Calculated properties

Calculations on Sc2O2S (P-3m1) (-4.5% uniaxial strain along [0001]) with QSGW yield a computed energy band gap of 4.79 eV.
With DFT-r2SCAN, we obtain for calcium ferrite-type SrIn2O4 ((001) plane strained biaxially by +0.8%) a unit-cell parameter a of 9.930 angstrom, a b-axis lattice constant of 3.302 angstrom, a cell parameter along the c axis of 11.46 angstrom, a volumetric mass density of 6.741 g/cm³, an average nearest-neighbor distance of 2.226 angstrom and a shortest Sr–neighbor distance in the first coordination shell of 2.549 angstrom. In experiments on SrIn2O4 (Pnma), a = 9.809, b = 3.265, c = 11.449 Å (diffraction, on the paper's own axes).
With DFT-r2SCAN, we obtain for WC-type NbN a ΔEf of -1.33 eV atom⁻¹. In the lab, NbN (ε, hexagonal, P63/mmc) shows a formation enthalpy of -234 kJ/mol, or -1.21 eV/atom.
With HSEsol, we obtain for Ge3Sn6C (R3m) (at 6 GPa) a computed energy band gap of 0.00 eV.
With GAM, we obtain for Ba2LaNbO6 (C2/m) (remark: doubtful: it includes the strain energy of another functional's geometry) a ΔEf of -2.66 eV atom⁻¹.
Calculations on In4NP3 (#160) with r2SCAN-L yield a N(E) within ~0.2 eV of EF of 0.053 states/eV per atom.
Calculations on AgAl2O3Cl (Cm) with MGGAC (remark: doubtful) yield a hole eff. mass (directional harmonic avg.) of 1.633 m₀.
With DFT-PBEsol, we obtain for Cd2HgS2Te (#44) ((010) plane strained biaxially by +1.5%) (remark: without LO-TO splitting) a highest-frequency Γ mode without LO–TO splitting of 267 cm-1.
Calculations on MoCo5 (#65) with DFT-PBEsol yield a bulk elastic modulus of 244 GPa.
With DFT-PBEsol, we obtain for K2PdSe2 (#36) (with the lattice vectors of K2PdS2) a computed energy band gap of 1.02 eV.
With DFT-HSE06, we obtain for LiScPb2O6 (#146) a computed energy band gap of 2.27 eV.
With DFT (LDA), we obtain for MgSn5 (#189) (+2.25% uniaxial deformation along [0001]) a N(E) within ~0.2 eV of EF of 0.492 states/eV per atom and a stress along the uniaxial loading direction (positive for tension) of 1.602 GPa.
With vdW-DF-cx, we obtain for VCu2 (#71) a N(E) within ~0.2 eV of EF of 0.675 states/eV per atom and an average band velocity magnitude at EF of 2.610 10⁵ m/s.
Calculations on chalcopyrite AgAlS2 (#122) (+2% uniaxial deformation along [001]) with DFT-PBEsol (remark: without LO-TO splitting) yield a highest-frequency Γ mode without LO–TO splitting of 434 cm-1.
With DFT-PBEsol, we obtain for Ba2AlTaO6 (#225) a computed min. direct gap of 3.654 eV.
With DFT-PBEsol, we obtain for L21 VNi2Sn a V/N of 13.3 Å3/atom. As measured, it has a volume of 13.74 Å³/atom (diffraction).
Calculations on Tl2FBr (#166) with DFT-PBEsol yield an elastic modulus C13 of 26.03 GPa, an elastic modulus C33 of 33.00 GPa, an elastic modulus C44 of 16.46 GPa, a VRH Poisson's ratio of 0.380, a longitudinal sound speed in the polycrystalline material of 2.245 km/s and a polycrystalline transverse sound velocity of 0.988 km/s.
With optB88-vdW, we obtain for Ba3GeN (#221) (with the lattice vectors of Ba3SnN) a N(E) within ~0.2 eV of EF of 1.470 states/eV per atom.
Calculations on Zr2WMo3 (#166) with EAM (force field) yield a lowest optical-branch frequency at the BZ center (negative for an imaginary mode) of 107.1 cm-1.
With r2SCAN50, we obtain for Mg5STe4 (#119) a computed energy band gap of 5.33 eV.
With PBEsol+D3(BJ), we obtain for AsPO2F6 (P-1) a computed energy band gap of 4.97 eV.
Calculations on L12 TiAl3 (Pm-3m) with BEEF-vdW yield a V/N of 15.7 Å3/atom.
Calculations on La2Rh4NiPdB2 (I4/mmm) (+3% uniaxial strain along [001], other dimensions held) with MACE-MPA-0 (machine-learned potential) (remark: without LO-TO splitting) yield a highest-frequency Γ mode without LO–TO splitting of 499 cm-1.
With r2SCAN+D3(BJ)+SOC, we obtain for Nb3Ti3Ge2Si (#189) a V/N of 16.0 Å3/atom.